DFT results

Compound & Space group & System & Method & Remark & Volume [Å³ per atom] & lab value \\
\hline
cubic Cs$_4$ZnCl$_6$ & Im-3m, No. 229 & +1.5% axial strain in the [001] direction & DFT-PBEsol & - & 40.3 & - \\
AuGd$_2$P$_2$As & Pnma & - & PBE+U & - & 21.7 & - \\
ordered Hf$_{0.5}$Zr$_{0.5}$N & P-3m1 & under uniaxial strain of -1.5% in the [11-20] direction & DFT-r2SCAN & - & 11.7 & - \\
PtMg & P2$_1$3 & - & EAM (force field) & - & 18.0 & - \\
wurtzite aluminum antimonide & - & under uniaxial strain of -0.75% in the [0001] direction & revPBE+D3(BJ) & - & 28.3 & unstrained AlSb (F-43m): volume = 28.86 Å³/atom (diffraction) \\
CsRbSnF6 & P3m1 & +1% biaxial strain in the (10-10) plane & DFT-PBEsol & - & 18.3 & - \\
AlBN$_2$ & P-6m2 & at 3 gigapascals & PBE+D3(BJ) & - & 11.1 & - \\
Pb$_2$SeCTe$_5$ & P3m1 & - & rVV10 & - & 30.2 & - \\
NbCu$_3$P$_2$Cl$_2$ & Fmm2 & at 3 gigapascals & DFT-PBE & - & 19.5 & - \\
Sr2MgIrO6 & Fm-3m & -2.4% biaxial strain in the (001) plane & PET-OMat-S (machine-learned potential) & not the ground state & 12.3 & - \\
AgSb2AlSe5 & P3m1 & - & DFT (LDA) & - & 22.5 & - \\
TaBiCa$_2$O$_6$ & P4/mmm & - & DFT-r2SCAN & - & 15.0 & - \\
Ni$_4$FeCrO$_8$ & C2/m & - & PBE+U & - & 10.6 & - \\
Ga$_2$InScO$_6$ & R3 & +0.8% isotropic strain within the (0001) plane & DFT-PBE & - & 11.4 & - \\
NiLiP$_2$O$_7$ & C2 & -1.6% isotropic strain within the (100) plane & DFT-r2SCAN & - & 9.8 & - \\
MoTi & Cmmm & - & SevenNet-l3i5 (machine-learned potential) & - & 16.1 & - \\
CoCdO$_2$ & Pmmm & at 4.5 gigapascals & vdW-DF-C09 & - & 11.0 & - \\
wurtzite indium arsenide & P6$_3$mc & -3% isotropic strain within the (0001) plane & DFT-PBE & - & 28.1 & unstrained InAs (F-43m): volume = 27.79 Å³/atom (diffraction) \\
thorium hexaboride (ThB$_6$) & Pm-3m & +1.6% isotropic strain within the (001) plane & r²SCAN+SOC & - & 10.2 & unstrained ThB6 (Pm-3m): volume = 9.80 Å³/atom (diffraction) \\
ScNaRb$_2$F$_6$ & Fm-3m & - & DFT (LDA) & - & 14.7 & - \\
cubic germanium monosulfide & Fm-3m & - & DFT-r2SCAN & - & 19.6 & GeS (Pnma): volume = 20.48 Å³/atom (diffraction) \\
zinc tin nitride (ZnSnN$_2$) & P-6m2 & - & vdW-DF-cx & - & 14.7 & - \\
SbBN$_2$ & Pmma & - & rVV10 & - & 13.5 & - \\
scandium tantalate (ScTaO$_4$) & Pmn2$_1$ & - & SevenNet-l3i5 (machine-learned potential) & - & 19.9 & - \\